DFT results

We ran GGA-PBE on Cr2CN [P-6m2] and found that its density of states within about 0.2 eV of the Fermi level is 0.489 states/eV per atom. When Mo2Se3Te [P3m1, No. 156] (-3% biaxial strain in the (0001) plane) is calculated with rev-vdW-DF2, the theoretical band gap is 0.57 eV. Measurements on Mo2Se3Te (alloy, P63/mmc) find an optical gap of 1.42 eV (1 layer, photoluminescence peak). When In2SeS [R3m, No. 160] (-0.75% biaxial strain in the (0001) plane) is calculated with PET-OMAD-S+D3(BJ) (machine-learned potential), the lowest optical phonon at the zone centre (negative if imaginary) is 24.96 cm⁻¹. We ran GGA-PBE on CoNiGeSi [Pm, No. 6] and found that its volume is 12.8 Å³ per atom. When Ta2Ag [P-3m1] is calculated with EAM (force field) (remark: doubtful: it relaxed to a cell whose proportions differ from the given one's by over 8%; without LO-TO splitting), the highest zone-center phonon is 162 cm⁻¹. When SnGa2O4 [Ama2] (+4.5% shear strain between [001] and [100]) is calculated with GFN1-xTB (tight binding) (remark: doubtful: it relaxed to a cell whose proportions differ from the given one's by over 8%), the energy relative to the unstrained cell is -13.52 meV/atom and the shear stress is 2.984 GPa. When PtNiSi2 [Pmc21] (at 5 GPa) is calculated with PET-OMAD-S (machine-learned potential) (remark: without LO-TO splitting), the highest zone-center phonon is 423 cm⁻¹. We ran GGA-PBE on Sr4In2PN [Amm2, No. 38] (-1% uniaxial strain along [100]) and found that its longest distance from P to its first shell of neighbours is 3.026 Å and its mean transverse strain is 0.335 %. We ran r²SCAN on Ge2BiSb3Te8 [Cm, No. 8] (at 1 GPa) and found that its lattice constant a is 26.83 Å, its lattice constant b is 4.271 Å, its lattice constant c is 7.407 Å, its density is 6.836 g/cm³, its mean distance to the nearest neighbour is 2.941 Å and its shortest distance from Sb to its first shell of neighbours is 2.950 Å. We ran revPBE on Pb2SSe [Amm2] and found that its hole mass (harmonic mean over directions) is 0.216 m_e. We ran GGA-PBEsol on Ca2ZrTiO6 [Fm-3m, No. 225] and found that its lowest optical phonon at the zone centre (negative if imaginary) is -224.5 cm⁻¹, its mean electronic relative permittivity is 5.364, its long-wavelength refractive index (mean over directions) is 2.316 and its birefringence (extraordinary less ordinary index) is 0.000. We ran AM05 on Ti3CoPd2Ge3 [Amm2] (+0.5% uniaxial strain along [100]) and found that its density of states within about 0.2 eV of the Fermi level is 0.764 states/eV per atom. When alpha-Sn [Fd-3m] is calculated with DFT-LDA, the density of states within about 0.2 eV of the Fermi level is 0.061 states/eV per atom. When Ag3Cu3Sn2 [Pmm2] (-2% biaxial strain in the (001) plane) is calculated with PET-OMat-S (machine-learned potential), the energy relative to the unstrained cell is 2.940 meV/atom and the mean in-plane stress, positive in tension is -1.393 GPa. When ZrTa7C8 [P2/m, No. 10] (at 5 GPa) is calculated with GGA-PBEsol, the volume is 11.0 Å³ per atom. When LaYAl2O6 [I-42m] (+2.4% biaxial strain in the (001) plane, other dimensions held) is calculated with HSE06@PBE, the theoretical band gap is 5.53 eV. When indium monosulfide (InS) [Pnma, No. 62] is calculated with SCAN (remark: doubtful: it includes the strain energy of another functional's geometry), the energy relative to the Pnnm structure is 118.4 meV/atom. When hcp iron [P63/mmc, No. 194] (-3% uniaxial strain along [11-20]) is calculated with GGA-PBE (remark: doubtful), the lattice constant c is 3.907 Å, the density is 9.277 g/cm³, the mean distance to the nearest neighbour is 2.384 Å, the shortest distance from Fe to its first shell of neighbours is 2.384 Å, the longest distance from Fe to its first shell of neighbours is 2.455 Å and the mean transverse strain is 0.688 %. When unstrained Fe (phase not stated) is measured, the density is 7890 kg/m³ (150 K). We ran r²SCAN on SbGa2As3 [P3m1, No. 156] and found that its volume is 26.6 Å³ per atom. We ran PBE+U on NaCoS2O8 [Pnnm, No. 58] and found that its largest spin moment on one atom is 2.030 μB. When Sr2NbSnO6 [P4/mmm, No. 123] is calculated with PW91, the volume is 14.2 Å³ per atom. We ran GGA-PBE on Ga2Al2N3As [Cm] and found that its formation energy is -0.46 eV per atom. We ran GGA-PBEsol on NbWCo6 [P-6m2] (+2.4% biaxial strain in the (0001) plane, other dimensions held) and found that its density of states within about 0.2 eV of the Fermi level is 1.020 states/eV per atom, its energy relative to the unstrained cell is 25.29 meV/atom and its mean in-plane stress, positive in tension is 14.35 GPa. When MnPtTe2 [Pmma, No. 51] (+2% uniaxial strain along [100]) is calculated with GGA-PBEsol, the magnetic moment is 0.83 μB per atom. When Li5AgCl6 [P-3m1, No. 164] (-4.5% uniaxial strain along [1-100]) is calculated with GGA-PBEsol, the volume is 16.6 Å³ per atom. When Si7C4Ge3 [R3m] (at 6 GPa) is calculated with DFT-LDA, the density of states within about 0.4 eV of the Fermi level is 0.232 states/eV per atom. When Cu2ScGaO4 [P-3m1, No. 164] is calculated with GGA-PBEsol, the electron effective mass is 0.46 electron masses. We ran r²SCAN on SnSiO4 [Cmmm, No. 65] (-1% biaxial strain in the (001) plane) and found that its energy relative to the unstrained cell is 2.865 meV/atom and its mean in-plane stress, positive in tension is -4.752 GPa. When Ta4TiN5 [P-6m2, No. 187] is calculated with r²SCAN, the formation energy is -1.41 eV per atom. We ran SevenNet-l3i5+D3(BJ) (machine-learned potential) on Al2SbPO8 [P222, No. 16] and found that its lowest optical phonon at the zone centre (negative if imaginary) is -48.77 cm⁻¹. We ran GGA-PBE on MgB2TiO6 [R-3, No. 148] (+1.6% biaxial strain in the (11-20) plane) and found that its volume is 9.6 Å³ per atom. We ran LAK on HfV2TiSi8 [Cm, No. 8] and found that its density of states within about 0.4 eV of the Fermi level is 0.399 states/eV per atom.